Computed values

## MgZnHgO3 (P2/m, monoclinic), -2% uniaxial strain along [001]
DFT-PBEsol results
remark: without LO-TO splitting
highest zone-center phonon: 679 cm-1

## ordered Mg0.5Zn0.5Hf1.5Zr0.5 (I4/mmm, tetragonal)
vdW-DF2 results
formation energy: -0.1 eV/atom

## alpha-mercury(II) sulfide, +2% biaxial strain in the (0001) plane
r2SCAN+D3(BJ) results
volume: 25 Å³/atom
experiment: unstrained HgS (P3221): volume 23.55 Å³/atom (diffraction)

## Hf2VW (Fm-3m, cubic), on the lattice of Nb2VW
DFT-PBEsol results
magnetic moment: 0.5 μB/atom